crystal  space group  system  method  remark  result  measured
EuCdPb  P63mc  (11-20) surface, 7.5 Å film  HSEsol  -  net spin moment 2.35 μB per atom  -
A15 Cr  -  Li_{Cr} (14-fold site), site fraction 1/32  r2SCAN-L  -  DOS within ~0.4 eV of EF 0.839 states/eV per atom  -
CrZn4  I4/m  -  HSE06  -  theoretical Eg 0.00 eV  -
Hf3SnS8  P2/m  Nb substituting for Hf (site 1 of 2), 1 in 6  HSE06+D3(BJ)  doubtful: the moment doesn't fit the electron count, so bands are partly filled on this k-mesh  theoretical widest DOS gap near the Fermi level EF 0.405 eV; theoretical electronic gap between occupied and empty levels 0.000 eV; cell spin magnetic moment 0.750 Bohr magnetons; highest spin moment of any atom 0.405 Bohr magnetons  -
Pb3SSe2  P21/m  -  WC  -  theoretical smallest direct gap 0.292 eV  -
CaRh2GeP(1 0 0)  I4mm  10.1 Å thick film  MS0  -  DOS within ~0.2 eV of EF 0.487 states/eV per atom  -
triclinic CuWO4  -  -  r²SCAN  not the ground state  highest spin moment of any atom 0.705 Bohr magnetons  ordered moment = 0.67 μB (triclinic cuproscheelite, for Cu)
Fe3Sn7  Im-3m  H_{i}×, Fe-rich limit, 40-atom supercell  r²SCAN  -  energy of formation 0.17 eV  -